BiIn2FeO6 in R3 / r2SCAN+rVV10 (remark: not the ground state) / net magnetic moment μ: 0.50 Bohr magnetons per atom
Ni4Pt4Fe5 in I4/m, P = 2 GPa / BEEF-vdW / net magnetic moment μ: 1.37 Bohr magnetons per atom
FeKSe2 in C2/c, -1.5% equibiaxial strain in (001) / AM05 / net magnetic moment μ: 0.00 Bohr magnetons per atom
Eu2Zn7Al in P-4m2 / PBEsol+SOC / net magnetic moment μ: 1.37 Bohr magnetons per atom
MnScAsO in P4/nmm, spin spiral with a rotation angle of 90° / LDA (remark: doubtful) / net magnetic moment μ: 0.00 Bohr magnetons per atom
PtPdMnO6 in P-31c / revPBE0 / net magnetic moment μ: 0.33 Bohr magnetons per atom
Ag3V in Pm-3m / WC / net magnetic moment μ: 0.87 Bohr magnetons per atom
SrCo3B in Imma / r2SCAN / net magnetic moment μ: 0.81 Bohr magnetons per atom
ZnMn3Ge2 in P6/mmm / LDA / net magnetic moment μ: 0.00 Bohr magnetons per atom
K2MnF4 in Fmmm / HSE06 / net magnetic moment μ: 0.00 Bohr magnetons per atom
Heusler GaCo2Fe, P = 1.5 GPa / PBEsol / net magnetic moment μ: 1.25 Bohr magnetons per atom [experiment: GaCo2Fe (Fm-3m) at ambient pressure: saturation moment per atom 1.26 μB]
SnCo7 in Fm-3m / optB86b-vdW / net magnetic moment μ: 1.24 Bohr magnetons per atom
Ti5Cu4Pt in P4/mmm / r2SCAN / net magnetic moment μ: 0.42 Bohr magnetons per atom
Ti3WO8 in Immm / HSE06 / net magnetic moment μ: 0.17 Bohr magnetons per atom
Er2CF2 in P-3m1 / B1WC / net magnetic moment μ: 1.20 Bohr magnetons per atom
Ti3Pd2PtIn3 in P-62m, +2.4% uniaxial strain along [0001] / r2SCAN / net magnetic moment μ: 0.22 Bohr magnetons per atom
Fe2YCaO5 in P4/mmm, in the BaYFe2O5 lattice / HSE12s / net magnetic moment μ: 1.00 Bohr magnetons per atom
L10 PtNi in P4/mmm / OFR2 / net magnetic moment μ: 0.54 Bohr magnetons per atom [experiment: PtNi (disordered, Fm-3m): saturation moment per atom 0.25 μB (disordered, vibrating sample magnetometer)]
BaSrMnZn2As2O2 in I4mm, -0.5% biaxial strain in the (001) plane / r2SCAN / net magnetic moment μ: 0.54 Bohr magnetons per atom
Sr3Ru2O7 in I4/mmm, +2% biaxial strain in the (110) plane / HISS / net magnetic moment μ: 0.33 Bohr magnetons per atom
CoFe3Hf4 in Pmmm / WC / net magnetic moment μ: 0.14 Bohr magnetons per atom
Ga4CoSc5 in P4/mmm, -1% equibiaxial strain in (001) / LDA (VWN) / net magnetic moment μ: 0.05 Bohr magnetons per atom
Mn2Li14O9 in P-3, +1% equibiaxial strain in (0001) / SCAN+rVV10 / net magnetic moment μ: 0.40 Bohr magnetons per atom
UAuSb2 in P4/nmm, +1% biaxial strain in the (001) plane / SOGGA / net magnetic moment μ: 0.00 Bohr magnetons per atom [experiment: unstrained UAuSb2 (P4/nmm): saturation moment per atom 0.2 μB (1.9 K, spontaneous magnetization)]
Cu4P6N12O in I-43m / PBEsol / net magnetic moment μ: 0.17 Bohr magnetons per atom
praseodymium oxysulfide in P-3m1, +0.5% equibiaxial strain in (11-20) / MGGAC / net magnetic moment μ: 0.80 Bohr magnetons per atom
Co6SiSb in P4/mmm, uniaxial [001] strain of -0.75% / r2SCAN / net magnetic moment μ: 0.73 Bohr magnetons per atom
Mn2Fe3Zn3 in Pmmm / r2SCAN / net magnetic moment μ: 1.79 Bohr magnetons per atom
Pd4FeMn3 in P2/m, -0.5% equibiaxial strain in (001) / vdW-DF2 / net magnetic moment μ: 1.94 Bohr magnetons per atom
NaErTe2 in R-3m / r2SCAN / net magnetic moment μ: 0.75 Bohr magnetons per atom
TaCo6Ti5 in Cmmm / PBEsol / net magnetic moment μ: 0.42 Bohr magnetons per atom
V2MoSe2Te4 in P3m1 / rev-vdW-DF2 / net magnetic moment μ: 0.18 Bohr magnetons per atom